| Compound | Space group | Case | measured | Method | Remark | Result |
|---|---|---|---|---|---|---|
| h-BN-like Al₀.₆₇Sc₀.₃₃N with 16.7% Ga substitution on the cation sublattice, layers constrained to be planar | - | pinned to the wurtzite polymorph's (0001) surface mesh, biaxial in-plane strain of -2%, cation disorder from a single Al₂₄Sc₁₆Ga₈N₄₈ SQS | - | r2SCAN | not checked against measurements | a 3.207 Å; c-axis lattice parameter 4.743 Å |
| wurtzite GaN doped with 8.33% La on the cation sites | - | (0001)-oriented film at -3% biaxial strain, single Ga₄₄La₄N₄₈ special quasirandom structure | - | PBEsol | not checked against measurements | a 3.155 Å; c-axis lattice parameter 5.358 Å |
| In- and Nb-codoped o-ZrO₂ (Pca2₁), In at 12.5% and Nb at 12.5% of the cation sublattice | - | fully relaxed, single Zr₂₄In₄Nb₄O₆₄ SQS | - | LDA | not checked against measurements | a 5.212 Å; lattice constant b 4.999 Å; c-axis lattice parameter 5.028 Å |
| InIrLi₂ | F-43m, No. 216 | - | - | r2SCAN | - | lattice constant a 6.2637 Å |
| 180° (010) wall between ferroelectric domains of Pca21 orthorhombic Hf₀.₈₇₅Ce₀.₁₂₅O₂ | - | tetragonal distortion of opposite sign in the two domains, polar layers at the same height, Pbca locally, 1 random configuration, cell size 168 sites | - | r2SCAN+rVV10 | - | cell length a (monodomain) 5.270 Å; lattice constant b (of a single domain) 5.075 Å; single-domain lattice constant c 5.104 Å |
| layered hexagonal (held flat) Al0.75Sc0.25N with Y on 8.33% of the cation sites | - | clamped to the wurtzite phase's (0001) plane at 0% biaxial strain, one quasi-random Al32Sc12Y4N48 cell | - | r2SCAN+rVV10 | not checked against measurements | a 3.284 Å; c-axis lattice parameter 4.567 Å |
| zinc-blende Al₀.₆₇Sc₀.₃₃N co-doped with 8.33% Mg on the cation sublattice and 8.33% O on the anion sublattice | - | fully relaxed, single Al₂₈Sc₁₆Mg₄N₄₄O₄ SQS | - | LDA | not checked against measurements | a 4.513 Å |
| wurtzite AlN with Si on 12.5% of the cation sites and compensating vacancies on 4.17% of the cation sites | - | stress-free, one quasi-random Al40Si6N48 cell | - | r2SCAN | not checked against measurements | a 3.091 Å; c-axis lattice parameter 4.953 Å |
| polar orthorhombic (Pca21) Hf0.5Zr0.5O2 with Y on 6.25% of the cation sites, Ti on 3.12% of the cation sites and compensating vacancies on 1.56% of the O sites | - | stress-free, one quasi-random Zr15Hf14Y2TiO63 cell | - | HSE06 | not checked against measurements | a 5.255 Å; lattice constant b 5.067 Å; c-axis lattice parameter 5.095 Å |
| wurtzite AlN with Sc on 50% of the cation sites, with the dopants filling whole columns along c | - | stress-free, Al24Sc24N48 cell | - | r2SCAN | - | a 3.363 Å; c-axis lattice parameter 4.937 Å |
| LuOs₂Si₂ | I4/mmm, No. 139 | - | a = 4.12, c = 9.573 Å | RPBE | - | lattice constant a 4.1756 Å; c-axis lattice parameter 9.6386 Å |
| polar orthorhombic (Pca21) Hf0.5Zr0.5O2 with Sr on 3.12% of the cation sites and compensating vacancies on 1.56% of the O sites | - | stress-free, one quasi-random Zr16Hf15SrO63 cell | - | r2SCAN | not checked against measurements | a 5.278 Å; lattice constant b 5.057 Å; c-axis lattice parameter 5.103 Å |
| NaCl-type AlN with beryllium substituting for 12.5% of the cations and charge-balancing vacancies at 4.17% of the nitrogen positions | - | fully relaxed, single Al₄₂Be₆N₄₆ SQS | - | PBEsol | not checked against measurements | a 4.032 Å |
| wurtzite AlN doped with 4.17% B on the cation sites | - | (0001)-oriented film at -2% biaxial strain, single Al₄₆B₂N₄₈ special quasirandom structure | - | PBEsol | not checked against measurements | a 3.029 Å; c-axis lattice parameter 5.006 Å |
| zinc and tantalum co-doped GaN, rocksalt phase, at 16.7% and 8.33% of the cation sites, respectively | - | fully relaxed, single Ga₃₆Zn₈Ta₄N₄₈ SQS | - | r2SCAN | not checked against measurements | a 4.271 Å |
| layered hexagonal (held flat) Ga0.75Sc0.25N with In on 12.5% of the cation sites | - | stress-free, one quasi-random Ga30Sc12In6N48 cell | - | r2SCAN | not checked against measurements | a 3.466 Å; c-axis lattice parameter 4.655 Å |
| anatase TiO2 with 2 Y for Ti and 2 interstitial Li in 8 formula units | - | lowest arrangement found, stress-free, space group P-1, the ideal anatase cell's axes a ≤ b | - | LDA | not checked against measurements; the anatase cell is partly reconstructed | lattice constant a 3.626 Å; lattice parameter b 3.798 Å; c-axis lattice constant 10.724 Å; V_cell/Z 36.41 Å³; largest deviation of α, β or γ from 90° 9.6 deg |
| wurtzite ZnO with Sr on 8.33% of the cation sites | - | stress-free, one quasi-random Zn44Sr4O48 cell | - | LDA | not checked against measurements | a 3.247 Å; c-axis lattice parameter 5.195 Å |
| polar o-Hf₀.₅Zr₀.₅O₂ with 6.25% of the cations replaced by Y and 1.56% of the O sites left vacant as compensation | - | (111)-oriented film at -1% biaxial strain, single Hf₁₅Zr₁₅Y₂O₆₃ special quasirandom structure | - | r2SCAN+rVV10 | not checked against measurements | a 5.233 Å; lattice constant b 5.040 Å; c-axis lattice parameter 5.083 Å |
| polar orthorhombic (Pca21) ZrO2 with Gd on 12.5% of the cation sites, Ge on 6.25% of the cation sites and compensating vacancies on 3.12% of the O sites | - | stress-free, one quasi-random Zr26Gd4Ge2O62 cell | - | r2SCAN+rVV10 | not checked against measurements; the polar phase is strongly distorted | a 5.264 Å; lattice constant b 5.114 Å; c-axis lattice parameter 5.138 Å |
| anatase TiO2 with 1 Ba for Ti and 2 interstitial H in 16 formula units | - | lowest arrangement found, stress-free, space group C2, the ideal anatase cell's axes a ≤ b | - | LDA | not checked against measurements | lattice constant a 3.719 Å; lattice parameter b 3.719 Å; c-axis lattice constant 10.157 Å; V_cell/Z 35.13 Å³; largest deviation of α, β or γ from 90° 0.1 deg |
| L12 AgPt₃ | Pm-3m, No. 221 | - | a = 3.89 Å (L1_2) | RPBE | - | lattice constant a 4.0277 Å |
| Hf₀.₇₅Zr₀.₂₅O₂ in the polar orthorhombic phase (space group Pca2_1, No. 29) with uncompensated V_O on 3.12% of O sites | - | fully relaxed, single Hf₂₄Zr₈O₆₂ SQS | - | PBEsol | not checked against measurements | a 5.234 Å; lattice constant b 5.026 Å; c-axis lattice parameter 5.030 Å |
| rock salt-type AlN:Ga (16.7% of cations) | - | fully relaxed, single Al₄₀Ga₈N₄₈ SQS | - | LDA | - | a 4.043 Å |
| anatase TiO₂ supercell of 16 formula units with 1 Ga and 1 Ta substituting for Ti | - | most stable configuration found, fully relaxed cell, orthorhombic Pmm2, parent anatase axes with a ≤ b | - | LDA | not checked against measurements | lattice constant a 3.745 Å; lattice parameter b 3.747 Å; c-axis lattice constant 9.541 Å; V_cell/Z 33.47 Å³ |
| B2 ScAl | Pm-3m | - | a = 3.45 Å (CsCl type, 298 K) | RPBE | - | lattice constant a 3.411 Å |
| rutile TiO₂ supercell (16 formula units) with 1 Sc and 1 Ta substituting for Ti atoms | - | lowest arrangement found, stress-free, space group Fmm2, the ideal rutile cell's axes a ≤ b | - | LDA | not checked against measurements | lattice constant a 4.572 Å; lattice parameter b 4.572 Å; c-axis lattice constant 2.944 Å; V_cell/Z 30.77 Å³ |
| zinc blende AlN with Ca on 25% of the cation sites and V on 12.5% of the cation sites | - | stress-free, one quasi-random Al30Ca12V6N48 cell | - | PBEsol | not checked against measurements | a 4.583 Å |
| polar o-HfO₂ with 3.12% of the cations replaced by Mg and 1.56% of the O sites left vacant as compensation | - | fully relaxed, single Hf₃₁MgO₆₃ SQS | - | r2SCAN | not checked against measurements | a 5.239 Å; lattice constant b 5.028 Å; c-axis lattice parameter 5.070 Å |
| hexagonal CuSe | - | - | a = 3.94, c = 17.25 Å (covellite type (B18)) | r2SCAN | - | lattice constant a 3.986 Å; c-axis lattice parameter 17.346 Å |
| rutile cell of 16 TiO₂ formula units with 2 Ti replaced with Nd and 1 O atom removed | - | energetically most favorable arrangement found, stress-free (P1), referred to the ideal rutile cell with a ≤ b | - | PBEsol | not checked against measurements; the rutile cell is partly reconstructed; the rutile cell can't hold a distortion that may lower it | lattice constant a 4.637 Å; lattice parameter b 4.708 Å; c-axis lattice constant 3.075 Å; V_cell/Z 33.48 Å³; largest deviation of α, β or γ from 90° 3.8 deg |
| polar o-ZrO₂ with 3.12% of the cations replaced by Be and 1.56% of the O sites left vacant as compensation | - | (111)-oriented film at -2% biaxial strain, single Zr₃₁BeO₆₃ special quasirandom structure | - | PBEsol | not checked against measurements | a 5.214 Å; lattice constant b 5.030 Å; c-axis lattice parameter 5.019 Å |